Calculated properties

YNiSb (F-43m), -1.2% biaxial strain in the (001) plane by DFT-PBEsol (remark: doubtful) → mean clamped-ion dielectric constant 18.11, isotropic average of the lattice thermal conductivity tensor at 300 K 10.54 W/(m K), phonon thermal conductivity κph in the plane normal to c at 300 K 10.85 W/(m K), κph ∥ c at 300 K 9.919 W/(m K), isotopically pure lattice thermal conductivity κ_pure at 300 K, averaged over x, y and z 10.83 W/(m K), n∞ (orientational average) 4.256 [measured: unstrained YNiSb (F-43m): thermal conductivity = 2.3 W/(m K) (300 K, lattice part)]
Li2ZnSiTe4 (I-42m) by BLYP+D3(BJ)-ATM (remark: doubtful) → mean clamped-ion dielectric constant 7.589, n∞ (orientational average) 2.755